RbNa7Co2O6 (C2/m): theory against experiment

Volume
- calculated, PBE: 16.13 Å³/atom
- calculated, PBE+U: 16.26 Å³/atom
- calculated, r2SCAN: 15.49 Å³/atom
- calculated, r2SCAN+U: 15.63 Å³/atom
- lab: 15.90 Å³/atom (diffraction)